Computed values

## PbSn4HgSe6 (P2/m), +3% biaxial strain in the (010) plane
MACE-MPA-0 (machine-learned potential) results
volume: 28.2 Å^3/atom

## ZnCuAl4O8 (F-43m), at 2 GPa
DFT-PBEsol results
volume: 9.4 Å^3/atom

## WCr4Mo2 (R-3m)
DFT-PBEsol results
volume: 13.1 Å^3/atom

## Sr2TiRuO6 (Fm-3m)
DFT-HSE06 results
volume: 11.9 Å^3/atom

## Co2CuIn4 (C2/m)
DFT-PBEsol results
volume: 17.4 Å^3/atom

## Sc5Sb4Se (I4/m), +0.75% uniaxial strain along [100]
DFT-PBEsol results
volume: 23.6 Å^3/atom

## WRh3 (P63/mmc)
PET-MAD-S 1.6 (machine-learned potential) results
volume: 14.1 Å^3/atom
measured: volume 14.00 Å³/atom (diffraction)

## CuAg3Al3 (R3m)
EAM (force field) results
volume: 16.1 Å^3/atom

## thoreaulite (Ta2SnO6)
DFT-HSE06 results
volume: 13.0 Å^3/atom
measured: Ta2SnO6 (Cc): volume 12.85 Å³/atom (diffraction)

## MoAs2 (C2/m), -1% biaxial strain in the (010) plane
PET-MAD-S 1.6 (machine-learned potential) results
volume: 17.0 Å^3/atom
measured: unstrained MoAs2 (C2): volume 16.77 Å³/atom (diffraction)

## NiTa2O6 (Cmmm)
DFT-r2SCAN results
remark: not the ground state
volume: 11.4 Å^3/atom
measured: NiTa2O6 (P42/mnm): volume 11.33 Å³/atom (diffraction)

## SrAu2P2 (I4/mmm)
DFT-r2SCAN results
volume: 20.1 Å^3/atom

## Li2ScInS4 (P2221)
DFT-PBEsol results
volume: 22.4 Å^3/atom

## Cd5BeS3Te3 (Cm)
DFT-r2SCAN results
volume: 27.7 Å^3/atom

## YPd5Al4 (P4/mmm)
DFT-r2SCAN results
volume: 15.5 Å^3/atom

## ScGe2BiTe5 (R3m)
r2SCAN+rVV10 results
volume: 30.4 Å^3/atom